Within Boltzmann equation in the hybrid HSE06, BaGeO3 (P212121) (temperature: 300) is found to have an orientationally averaged κph at room temperature from the BTE with HSE06 force constants of 1.27 W/m-K, a smallest eigenvalue of κ_lat (HSE06, phonon BTE, T = 300 K) of 1.02 W/m-K, an anisotropy factor κ_lat(max)/κ_lat(min) at room temperature from the BTE with the HSE06 hybrid functional of 1.52, a mean relative phonon linewidth at room temperature (BTE, HSE06) of 4.97 % and an off-diagonal fraction κOD/κL at room temperature from phonon Boltzmann transport at the HSE06 level of 21.97 %.

Within DFT (r2SCAN), Nb5N6 (P63/mcm, hexagonal) is found to have a ρ(300 K) for 8 nm × 8 nm wire (r2SCAN, SOC-corrected where applicable) of 154.5 micro-ohm cm, an electron transport relaxation time τtr at room temperature (Drude model, r2SCAN, incl. any SOC correction) of 3.9 fs, a Ziman resistivity ρe-ph at T = 77 K (r²SCAN plus SOC correction, if any) of 17.59 micro-ohm cm, an unscreened plasma frequency (r2SCAN, spin-orbit corrected where applicable) of 2.82 eV, a d ln ρe-ph/dT at room temperature (r2SCAN, SOC-corrected where applicable) of 0.416 % per K and an electrical resistivity anisotropy ratio (max/min) of 1.16.

olivine magnesium orthogermanate was studied in hybrid DFT (HSE06), where its largest principal value of the lattice thermal conductivity tensor at room temperature (HSE06, phonon BTE) equals 8.73 W/m-K.

monoclinic Sr2CaWO6 was studied in DFT (r2SCAN), where its modulus of rigidity (G) equals 65 GPa and its E equals 167 GPa.

Within r2SCAN+D4, the (0001) surface plane of Ge3Te4 (R-3m, rhombohedral) is found to have a surface energy γ of 0.15 J/m².

Within r2SCAN, with independent particles, ZrCu4Al2 (I4/mmm, tetragonal) is found to have a thin-film extinction coefficient (k) at λ = 248 nm of 2.39 and an index of refraction of the film at 248 nm of 1.51.

InTa2Se4 (Imm2, orthorhombic) was studied in DFT (r2SCAN), where its √⟨v_F²⟩ equals 3.45 10⁵ m/s, its unscreened plasma frequency along a equals 2.46 eV, its b-axis plasma frequency equals 0.43 eV and its Drude plasma frequency for E ∥ c equals 2.77 eV.

Within hybrid DFT (HSE06), CaMnO3 (Pnma) (temperature: 300) is found to have a 4ph share of the total scattering rate of heat-carrying phonons at room temperature (HSE06 phonon BTE) of 6.8 % and a cutoff MFP giving half of the total lattice thermal conductivity at room temperature by the BTE with the HSE06 hybrid functional of 35.8 nm.

The (201) surface plane of Mo7Tc (P4/mmm, tetragonal) was studied in DFT (r2SCAN), where its surface energy γ equals 3.18 J/m².

Within hybrid DFT (HSE06), RaZr2O5 (C2/m) is found to have a calculated bandgap energy of 4.58 eV.

Fe6CoSi (P4/mmm, tetragonal) was studied in r2SCAN+DMFT at 600 K with a fixed double counting, paramagnetic, from the conductivity under 0.5 eV, where its plasma energy from the DMFT conductivity integrated up to 0.5 eV equals 4.55 eV.

Within r2SCAN+rVV10, LiSiBO4 (I-4, tetragonal) is found to have a theoretical density of 2.80 g/cc, a formation energy ΔEcp relative to the most competing phases of -11 meV atom⁻¹ and an E_coh of 6.26 eV/atom.

Within hybrid DFT (HSE06), AgZn2GaSe4 (I-42m, tetragonal) is found to have a largest principal value of the lattice thermal conductivity tensor at room temperature (HSE06, phonon BTE) of 3.62 W/m-K.

Within DFT (r2SCAN), the (010) surface plane of BaSrPb2O6 (Pmc21, orthorhombic) is found to have a surface energy γ of 0.94 J/m².

The (010) surface of Mn2Co3Al (Cmmm) was studied in DFT (r2SCAN), where its surface energy γ equals 2.31 J/m².

In experiments on GaSb (F-43m), the shear modulus is 34.2 GPa (isotropic average of measured elastic constants) and the Young's modulus is 88 GPa (zincblende, isotropic polycrystal average). Within DFT (r2SCAN), cubic gallium antimonide is found to have a modulus of rigidity (G) of 35 GPa and an E of 86 GPa.

Ca6TiO8 (Fm-3m, cubic) was studied in DD-r2SCANH, where its calculated bandgap energy equals 6.55 eV.

CeCdTl (P63/mmc, hexagonal) was studied in DFT (r2SCAN), where its average volume per atom equals 27.3 Å3/atom.

orthorhombic Y2TiO5 (Pnma, orthorhombic) was studied in DFT (r2SCAN), where its electron density-of-states effective mass equals 4.91 mₑ, its valence-band DOS effective mass equals 6.43 mₑ, its smallest splitting between the lowest and next conduction bands near the conduction band minimum equals 0.00 eV, its lightest principal electron mass equals 1.50 mₑ, its energy of the lowest opposite-spin conduction state above the conduction band minimum equals 0.00 eV and its energy separation to the next conduction band at the CBM equals 0.01 eV.

Nb3Ga2 (P4/mbm) was studied in DFT (r2SCAN), where its ρ(300 K) for 8 nm × 8 nm wire (r2SCAN, SOC-corrected where applicable) equals 24.0 micro-ohm cm, its electron transport relaxation time τtr at room temperature (Drude model, r2SCAN, incl. any SOC correction) equals 18.8 fs, its Ziman resistivity ρe-ph at T = 77 K (r²SCAN plus SOC correction, if any) equals 2.55 micro-ohm cm, its unscreened plasma frequency (r2SCAN, spin-orbit corrected where applicable) equals 3.72 eV, its d ln ρe-ph/dT at room temperature (r2SCAN, SOC-corrected where applicable) equals 0.371 % per K and its r2SCAN electrical resistivity anisotropy ratio (max/min, including any SOC correction) equals 2.15.

Mg7Pt2Au2 (Imm2, orthorhombic) was studied in DFT (r2SCAN), where its heat of formation equals -0.64 eV/atom.

Within DFT (r2SCAN), MnVS3 (P21/m, monoclinic) is found to have a median-to-maximum ratio of the plasma frequencies along the three principal axes of 0.61, an integrated solar absorptance A_sol of an optically flat surface of 63 %, a T_vis (daylight, 10 nm thick film) of 45 %, a plasmonic quality factor −ε1/ε2 at 633 nm of 0.00, a reflectance R at λ = 633 nm of 34 % and a polarization-dependent reflectance difference (633 nm) of 10 points.

Within r2SCANh, K2Mo3O10 (C2/c) is found to have a magnetization M of 0.00 μB/atom.

K2Dy4Cu4S9 (C2/m, monoclinic) was studied in BSE on r2SCAN, where its sulfur K-edge XANES linear dichroic signal equals 0.12 Mb and its BSE core-exciton binding energy of the first S K-edge peak equals -1.1 eV.

Cu2CdSiTeSe3 (Cm) was studied in r2SCAN+rVV10, where its modulus of rigidity (G) equals 25 GPa and its E equals 66 GPa.

The (101) surface of Na13Cd2 (P-1) was studied in r2SCAN+rVV10, where its surface energy γ equals 0.28 J/m².

BaGeSi3O9 (P-6c2, hexagonal) was studied in r2SCAN, of the electrons alone, at long wavelengths, where its birefringence Δn equals 0.021 and its refractive index (RI) equals 1.672.

In experiments on Cu2MgSnSe4 (tetragonal, I-42m), the density is 5.188 g/cm³ (polycrystal, directly measured). Within DFT (r2SCAN), copper magnesium tin selenide (I-4, tetragonal) is found to have a theoretical density of 5.07 g/cc, a formation energy ΔEcp relative to the most competing phases of 21 meV atom⁻¹ and an E_coh of 3.47 eV/atom.

Within r2SCAN+rVV10, Cs4In2S5 (P-1) is found to have a bulk modulus B of 20 GPa.

Within DFT (r2SCAN), Ba3Al3NbSi2O14 (P321, trigonal) is found to have an aa component of the lattice thermal conductivity tensor at room temperature (BTE with r2SCAN force constants) of 3.18 W/m-K, a lattice thermal conductivity along the b axis at room temperature (BTE, r2SCAN) of 3.18 W/m-K, a lattice contribution to the c-axis thermal conductivity at room temperature from Boltzmann transport theory at the r2SCAN level of 4.45 W/m-K, a phonon mean free path at 50% cumulative lattice thermal conductivity at room temperature (BTE, r2SCAN) of 36.7 nm, a Tr(κL)/3 of the isotopically pure material at room temperature (BTE, r2SCAN functional) of 3.64 W/m-K and a four-phonon (4ph) share of scattering among the phonons responsible for heat transport at room temperature from the Peierls–Boltzmann equation in r2SCAN of 7.2 %.

Within derived from AMSET without the carriers' screening of phonons (r2SCAN's bands fitted to HSE06's, with spin-orbit coupling), and from the phonons' Boltzmann equation (r2SCAN+rVV10), CuCdGaS3 (Cm, monoclinic) is found to have a p-type zT_max at 600 K with κ_lat extrapolated from 300 K of 0.201.

The (001) surface plane of MgIr2Si2 (I4/mmm, tetragonal) was studied in DFT (r2SCAN), where its work function equals 3.42 eV.